DFT results

Formula; Space group; System; Method; Formation energy [eV per atom]; experiment
LiAuO2; C2/m, no. 12; -; DFT-r2SCAN; -0.94; -
Sr2GaOsO6; P4/mmm, no. 123; -; DFT-r2SCAN; -2.27; -
CsLaFeO3; P6_3/mmc, no. 194; -; r2SCAN+U; -2.42; -
CsAgH2; R-3c, no. 167; -; DFT-r2SCAN; -0.10; -
P2TeSBr4; P1, no. 1; -; r2SCAN+D4; -0.24; -
α-B2O3; P3121; no spin; DFT-r2SCAN; -2.54; B2O3 (hexagonal, P3121): formation enthalpy -1273.5 kJ/mol (298 K)
FeTiO4; I4_1md, no. 109; -; r2SCAN+U; -2.26; -
monoclinic TiO; C2/m, no. 12; -; DFT-PBE; -2.51; formation enthalpy -542.6 kJ/mol, or -2.812 eV/atom (298 K, Kubaschewski thermochemical tables)
Pb3Ta4O13; R3m, no. 160; -; DFT-r2SCAN; -2.63; -
Tl2Cu2HfTe4; C222, no. 21; -; r2SCAN+rVV10; -0.45; -
Sr2AuSb; Fm-3m, no. 225; -; DFT-PBE; -0.94; -
Hg2HfF8; I-42m, no. 121; -; DFT-r2SCAN; -2.72; -